[PBEsol] CdHg2Mg3Se6 in C2/m (remark: doubtful): mean electronic relative permittivity = 7.103, long-wavelength refractive index (mean over directions) = 2.665
[PBEsol] MgS3Te2Zn4 in Imm2, [100] axis strained uniaxially by -2%: volume = 23.0 Å³/atom
[PBEsol] AlCuNbRh in P4mm: elastic Debye temperature = 455.1 K
[PET-OMat-S (machine-learned potential)] CaLa2Se3 in P-3m1: elastic constant C44 = 45.66 GPa, Poisson's ratio (Hill average) = 0.286, longitudinal speed of sound in a polycrystal = 4.172 km/s, transverse speed of sound in a polycrystal = 2.283 km/s, elastic Debye temperature = 250.0 K
[PBEsol] ferroelectric LiO3Ta: bulk modulus = 131 GPa [measured: bulk modulus 126.36 GPa (trigonal, 298 K, Hill average of measured adiabatic single-crystal elastic constants)]
[rVV10] S2Ta in R-3m, [1-100] axis strained uniaxially by -0.8% (remark: without LO-TO splitting): highest zone-center phonon = 362 cm-1 [measured: unstrained S2Ta (2H, P63/mmc): highest zone-centre phonon 404 cm⁻¹ (single crystal, 300 K, Raman spectroscopy)]
[r2SCAN] Ca2Ir in Fm-3m: density of states within about 0.2 eV of the Fermi level = 0.800 states/eV per atom, mean Fermi velocity = 3.891 10⁵ m/s, shear modulus (Hill average) = 21.51 GPa, Young's modulus (Hill average) = 56.62 GPa, elastic constant C11 = 107.1 GPa, elastic constant C12 = 23.49 GPa
[HSE06+D3(BJ)] MoS6SnW in Cm: calculated smallest direct gap = 0.992 eV